Computed values

formula, symmetry, case, functional, result, experimental value
CuAuLi8, "I4_1/a, no. 88", "(001) biaxial strain, ε = -1%", optPBE-vdW, volume 15.9 Å³ per atom, -
RePd7Pt, "Imm2, no. 44", -, r2SCAN, density of states within about 0.2 eV of the Fermi level 0.993 states/eV per atom, -
Sc4IrPt2Zn, "R-3m, no. 166", -, PBEsol, volume 17.2 Å³ per atom, -
Pd2InSn, P4/mmm, -, MACE-MPA-0 (machine-learned potential), formation energy -0.30 eV per atom, -
Ni2MnFe, P4/mmm, -, HSE06, net magnetic moment 1.95 μB per atom, -
C3H5AuClN, P21/m, -, HSE06+D3(BJ), volume 12.4 Å³ per atom, -
Ga4AlBP4Sb2, Cm, on the lattice of Ga4AlBAs4Sb2, vdW-DF3-opt1, theoretical smallest direct gap 0.341 eV, -
CdTaNO2, "P4mm, no. 99", -, HISS+SOC, theoretical band gap 2.25 eV, -
MnPt2Ni8, C2/m, -, PBEsol, net magnetic moment 0.78 μB per atom, -
CaFeC, "P4/nmm, no. 129", -, r2SCAN, lattice constant a 3.451 Å; lattice constant c 8.089 Å; density 3.722 g/cm³; mean distance to the nearest neighbour 2.238 Å, -
MnCo2Al4, "R-3m, no. 166", -, HSE06, net magnetic moment 0.51 μB per atom, -
Pt3Pd2Cu, "P-3m1, no. 164", 6 GPa, vdW-DF3-opt2, density of states within about 0.2 eV of the Fermi level 1.499 states/eV per atom, -
B-type Y2O3, -, "(010) biaxial strain, ε = +4.5%", PBEsol, volume 14.3 Å³ per atom, unstrained Y2O3 (Ia-3): volume = 14.89 Å³/atom (diffraction)
AuSe, "I4/m, no. 87", -, HSE06, density of states within about 0.2 eV of the Fermi level 0.222 states/eV per atom, -
PuB12, "Fm-3m, no. 225", +2% strain applied along the [001] axis, HSE06, density of states within about 0.4 eV of the Fermi level 0.104 states/eV per atom; spin polarisation near the Fermi level 15.35 %; largest spin moment on one atom 4.303 μB, -
Fe5Pt4Ni, "Pmmm, no. 47", "(001) biaxial strain, ε = +3.6%", r2SCAN, volume 14.1 Å³ per atom, -